DFT results

Ir3Mg in No. 65 (lattice fixed to that of Ir3Zn) was studied in DFT (r2SCAN), where its ρ(300 K) equals 13.3 μΩ-cm.
Within DFT (r2SCAN), ilmenite-type NaNbO3 (+2% isotropic strain within the (0001) plane) is found to have a calculated energy gap of 4.43 eV. In experiments on unstrained NaNbO3 (Pbcm), the band gap is 3.4 eV (approximate typical value).
ordered NiZr0.5Ti0.5O3 in No. 146 was studied in DFT (PBEsol), where its magnetic moment per atom equals 0.40 μ_B/atom.
CrPtS2 in No. 166 was studied in DFT (r2SCAN) (remark: doubtful: it relaxed to a cell whose proportions differ from the given one's by over 8%), where its DOS within ~0.2 eV of EF equals 0.417 states/eV per atom, its ⟨vF⟩ equals 4.423 10⁵ m/s, its spin polarisation of the electronic states near the Fermi level equals 20.75 % and its largest single-site spin moment (m_max) equals 2.747 μB.
Cl6HfHg in No. 148 was studied in r2SCAN+D3(BJ)-ATM, where its hole effective mass mh* harmonically averaged over directions equals 2.098 m_e.
Within WC, CuGaIrPd in No. 216 ((001) plane strained biaxially by +2%, remaining dimensions unchanged) is found to have a DOS within ~0.2 eV of EF of 0.376 states/eV per atom and a ⟨vF⟩ of 5.394 10⁵ m/s.
Li2RbSb in No. 166 was studied in MACE-MPA-0+D3(BJ) (machine-learned potential), where its B0 equals 23 GPa.
Within GAM, Ba2O6YZr in No. 12 (+2.4% isotropic strain within the (001) plane) is found to have a DOS within ~0.2 eV of EF of 0.963 states/eV per atom, a strain energy of 9.901 meV/atom and an average in-plane normal stress (+ tensile, − compressive) of 4.301 GPa.
ordered Sc0.5In0.25Ga0.25N in No. 10 was studied in DFT (PBEsol), where its calculated minimum direct energy gap equals 1.823 eV.
La2Rh in No. 166 was studied in DFT (PBEsol) (remark: doubtful: it relaxed to a cell whose proportions differ from the given one's by over 8%), where its lowest Γ-point phonon frequency excluding acoustic modes (imaginary reported as negative) equals 73.99 cm-1.
GeTi in No. 63 was studied in hybrid DFT (HSE06), where its lowest Γ-point phonon frequency excluding acoustic modes (imaginary reported as negative) equals 110.5 cm-1.
Within DFT (PBEsol), Hg2SnGeP4 in I-4 is found to have a formation energy per atom of 0.00 eV/atom.
Au2LaSi2 in No. 139 was studied in hybrid DFT (HSE06), where its mean atomic volume equals 19.5 Å3/atom. In experiments on it, the volume is 19.15 Å³/atom (diffraction).
AcF6Ga in No. 166 (at 4 gigapascals) was studied in DFT (r2SCAN), where its lowest Γ-point phonon frequency excluding acoustic modes (imaginary reported as negative) equals -81.97 cm-1.
Within hybrid DFT (HSE06), FeNiSi2Ti in No. 119 is found to have a B0 of 196 GPa.
S6Te2TiW3 in No. 156 was studied in HSE06+D3(BJ), where its formation energy per atom equals -0.85 eV/atom.
MgLu2GeO6 in R3 (-2.4% biaxial strain in the (0001) plane) was studied in DFT (r2SCAN), where its strain component in the direction normal to (0001) equals 2.164 %.
Within hybrid DFT (HSE06), ordered K2Si0.5Ge0.5As2 in No. 23 is found to have a formation energy per atom of -0.50 eV/atom.
Within DFT (r2SCAN), Mo6Ta2Zr in No. 162 is found to have a density of 11.40 g/cm3, an average nearest-neighbor distance of 2.711 Å, a lattice constant a of 7.808 Å, a cell parameter along the c axis of 2.838 Å and an average distance from the Zr site to its 14 nearest neighbors of 2.997 Å.
InAlPAs in R3m was studied in N12-SX, where its calculated energy gap equals 2.20 eV.
Within LDA (VWN), Cu3Sn in No. 194 (+3% isotropic strain within the (11-20) plane) is found to have a DOS within ~0.2 eV of EF of 0.281 states/eV per atom.
Within r2SCAN+rVV10, Br2CaPbTe in No. 10 is found to have a calculated energy gap of 2.30 eV.
Ag4Mg3Zr in No. 123 was studied in DFT (r2SCAN), where its formation energy per atom equals -0.13 eV/atom.
Within HSE06+BSE, BaSF6 in C2 is found to have an Eb^exc of the direct-exciton ground state of 2.176 eV, a first bright exciton energy EX of 4.002 eV and a BSE refractive index at 589 nm of 1.681.